First-principles data

Task: estimate the DFT-PBEsol result for bixbyite-type Fe$_{2}$O$_{3}$ (remark: doubtful).
Answer: atomic volume 10 Å³ per atom
In experiments on Fe2O3 (R-3c), the volume is 10.06 Å³/atom (diffraction).

Q: What does DFT-PBEsol give for Li3AcAs2 [P-3m1]?
A: The atomic volume is 20 Å³ per atom.

Q: What does PET-OMat-S (machine-learned potential) give for stannite Cu$_{2}$GeS$_{4}$Zn?
A: The atomic volume is 19 Å³ per atom.

Q: What does HISS give for TaRu4Al3 [P4/mmm]?
A: The atomic volume is 14 Å³ per atom.